HgInTeI (space group P3m1), +0.8% biaxial strain in the (0001) plane by MACE-MPA-0+D3(BJ) (machine-learned potential) → volume 37 Å^3/atom
Ag9Cu3Sn4 (space group Pm, monoclinic), -4.5% (010) biaxial strain, out-of-plane dimension fixed by PBEsol (remark: doubtful) → energy relative to the unstrained structure 60.38 meV per atom
Ti4W5 (space group I4/mmm, tetragonal), uniaxially strained by +3.6% along [100] by HSE06 → density of electronic states g(E) within roughly 0.2 eV on either side of the Fermi level 0.806 states/eV per atom, energy relative to the unstrained structure 11.19 meV per atom, uniaxial stress (tension positive) 6.993 GPa
NbTi2SiC4 (space group P3m1, trigonal) by MACE-MPA-0 (machine-learned potential) → volume 13 Å^3/atom
AuAl8 (space group I4/mmm, tetragonal) by EAM (force field) (remark: without LO-TO splitting) → highest optical phonon frequency at Γ 253 cm⁻¹
Sc3Sb2Se (space group Immm, orthorhombic) by optB88-vdW → volume 24 Å^3/atom
1T-NbSe2 by mBEEF → density of electronic states g(E) within roughly 0.2 eV on either side of the Fermi level 0.597 states/eV per atom, mean carrier speed at the Fermi energy 4.554 10⁵ m/s
Mg4SSe2Te (space group Fmm2, orthorhombic) by HSE06 → theoretical band gap 3.4 eV
monoclinic Nb6C5 (space group C2/m, monoclinic) by SevenNet-l3i5 (machine-learned potential) → enthalpy of formation -0.6 eV atom⁻¹
TiAu2Zn (space group P4/mmm, tetragonal) by r2SCAN → enthalpy of formation -0.4 eV atom⁻¹
SiGe5 (space group P2_1/m, monoclinic) by TM → CBM effective mass 0.11 m₀
RnF3 (space group P2_1/c, monoclinic) by DD-RSH-CAM → theoretical minimum vertical band gap 7.220 eV
NaMgSb (space group P4/nmm), +2% uniaxial strain along [110], other dimensions held by PBEsol (remark: doubtful) → static dielectric constant ε_0 18
Au2CuTiTe4 (space group I-42m, tetragonal) by r2SCAN+SOC → density of electronic states g(E) within roughly 0.2 eV on either side of the Fermi level 0.693 states/eV per atom
Ba2NiO3F (space group P4/nmm, tetragonal) by r2SCAN+rVV10 → volume 15 Å^3/atom
VNi5 (space group F-43m) by r2SCAN → enthalpy of formation 0.0 eV atom⁻¹
CdCl2 (space group R-3m, rhombohedral) by rev-vdW-DF2 → theoretical minimum vertical band gap 3.450 eV; vs expt.: band gap = 6.4 eV (single crystal, near-normal-incidence reflectance)
LaPt2Ga (space group P6_3/mmc, hexagonal) by r2SCAN → enthalpy of formation -1.1 eV atom⁻¹
KTlBa2Br6 (space group R3, rhombohedral) by HSE06 → unit-cell edge length a 8.339 angstrom, lattice constant c 21.72 angstrom, crystal density 3.799 g cm⁻³, mean NN distance 3.232 angstrom
Zn3SiGe2C3S3 (space group P31m, trigonal), ordering with P31m symmetry, 33% of pairs unlike by rSCAN (remark: doubtful: it includes the strain energy of another functional's geometry) → energy per atom referenced to the P31m-ordered phase with 67% unlike pairs 7.075 meV per atom
MgZnC (space group P-43m, cubic) by HSE06 → absorption edge at α = 10 μm⁻¹ 3.075 eV, reflectivity at 589 nm 26.54 %, refractive index at 589 nm 3.114, extinction coefficient k at 589 nm 0.173, refractive index at 193 nm 2.508, extinction coefficient k at 193 nm 1.713
C20H20S2 (space group P-1, triclinic), under 1 GPa pressure by r2SCAN+D3(BJ) → CBM effective mass 2.27 m₀
CaInAlSe4 (space group I-4, tetragonal) by B3PW91 → theoretical band gap 3.6 eV
C12H24MnN6O2S4 (space group P2_1/c, monoclinic), under 2 GPa pressure by r2SCAN+D3(BJ) → maximum spin magnetic moment on a single atom 4.301 μ_B